Calculated properties

formula & space group & system & theory & result & experiment \\
\hline
antifluorite Na$_{2}$Se & - & -2% uniaxial deformation along [001] & MS2 & volume 25.5 Å³/atom & unstrained Na2Se (Fm-3m): volume 26.31 Å³/atom (diffraction) \\
As1 Ga2 P1 & P3m1, trigonal & - & DFT-LDA & elastic Debye temperature 384.6 K & - \\
SnGeSb4S8 & P1 & - & DFT (PBE) & density 3.782 g/cm³; mean distance to the nearest neighbour 2.455 Å; lattice constant a 5.741 Å; lattice constant b 6.333 Å; lattice constant c 11.86 Å; mean distance from the S site to its first shell of neighbours 2.894 Å & - \\
Bi1 Te2 Tl1 & R$\bar{3}$m, rhombohedral & - & PBE0@PBE & calculated smallest direct gap 0.957 eV & - \\
Ag1 Li1 Mg1 Sn1 & F$\bar{4}$3m, cubic & - & WC & volume 18.5 Å³/atom & - \\
C1 Hf1 N1 Zr1 & R3m, rhombohedral & - & PET-OMat-S (machine-learned potential) & formation energy -1.42 eV/atom & - \\
Mo3 N2 Ti1 & Imm2, orthorhombic & - & PET-MAD-S 1.6 (machine-learned potential) & volume 11.9 Å³/atom & - \\
C6 Si5 Sn1 & C2, monoclinic & at a pressure of 10 GPa & DFT (PBEsol) & calculated smallest direct gap 1.430 eV & - \\